Within r²SCAN+D3(BJ), Ga4 Ge1 Te7 (space group P-3m1, trigonal) (remark: doubtful: it includes the strain energy of another functional's geometry) is found to have an enthalpy of formation of -0.2 eV/atom.
Cu5 Ir1 (space group R-3m, rhombohedral) (at p = 6 GPa) was studied in r²SCAN+rVV10, where its computed energy gap equals 0.0 eV.
Within MACE-MPA-0 (machine-learned potential), cubic gallium monoarsenide (remark: without LO-TO splitting) is found to have a maximum zone-center phonon frequency (no LO-TO splitting) of 247 1/cm. Experiment gives it a highest zone-centre phonon of 269 cm⁻¹ (far-infrared ellipsometry).
Al3 Ga1 O6 (space group R3, rhombohedral) (under uniaxial strain of +1% in the [0001] direction) was studied in PBEsol, where its average electron effective mass equals 0.37 mₑ.